Calculated properties

With r2SCAN+rVV10, we obtain for trigonal LaNiO6I (11-20) in P312, trigonal (5.2 Å thick film) an EA of 5.47 eV.
Calculations on indium phosphide (110) (6.2 Å thick film) with PBEsol yield an EA of 4.67 eV. As measured, it has an electron affinity of 4.4 eV ((110) face, derived from the photoelectric threshold).
With HSE03, we obtain for tetragonal Hg3SeTe2 (100) in I-4m2, tetragonal (9.1 Å thick film) an EA of 4.32 eV.
With r2SCAN+SOC, we obtain for the (010) surface of Ca4PBr5 in C2/m (8.3 Å film) an EA of 2.14 eV.